Calculated properties

CeO2 in I4_1/amd by GGA-PBEsol → lowest optical phonon at the zone centre (negative if imaginary) 111.1 cm⁻¹, mean electronic relative permittivity 5.730, long-wavelength refractive index (mean over directions) 2.394 [expt.: CeO2 (Fm-3m): electronic permittivity = 5.31 (single crystal, transmissivity and reflectivity), refractive index = 2.42 (at 589 nm)]
GaHgInTe4 in I-4, +0.75% biaxial strain in the (001) plane by PET-OMAD-S (machine-learned potential) → lowest optical phonon at the zone centre (negative if imaginary) 40.08 cm⁻¹
Al3NP2 in P3m1 by r²SCAN → lowest optical phonon at the zone centre (negative if imaginary) 99.68 cm⁻¹
AlIn2Sb3 in I-4m2 by r²SCAN → lowest optical phonon at the zone centre (negative if imaginary) 41.78 cm⁻¹
CNNbW in Pmm2, -3% biaxial strain in the (010) plane by GGA-PBEsol → lowest optical phonon at the zone centre (negative if imaginary) 212.7 cm⁻¹
NbO in Pm-3m, +1% biaxial strain in the (001) plane by GGA-PBEsol → lowest optical phonon at the zone centre (negative if imaginary) 151.7 cm⁻¹
Bi2GeTe4, freestanding sheet, -0.5% biaxial strain in its plane by PET-OMAD-S (machine-learned potential) → lowest optical phonon at the zone centre (negative if imaginary) 27.87 cm⁻¹
Ba2Cl2CsP in P-6m2 by PET-OMat-S (machine-learned potential) → lowest optical phonon at the zone centre (negative if imaginary) 28.26 cm⁻¹
ordered VGe0.5Sn0.5 in R3m by SevenNet-0 (machine-learned potential) → lowest optical phonon at the zone centre (negative if imaginary) 66.37 cm⁻¹
tetragonal Cu2S, +1% uniaxial strain along [110], other dimensions held by PET-OMat-S (machine-learned potential) → lowest optical phonon at the zone centre (negative if imaginary) 49.38 cm⁻¹
wurtzite BN, -3% uniaxial strain along [0001] by PBEsol+D3(BJ) → lowest optical phonon at the zone centre (negative if imaginary) 468.2 cm⁻¹, mean electronic relative permittivity 4.601 [expt.: unstrained BN (phase not stated): electronic permittivity = 4.5 (optical dielectric constant)]
CuAu-type In0.5Ga0.5As by LDA → lowest optical phonon at the zone centre (negative if imaginary) 60.44 cm⁻¹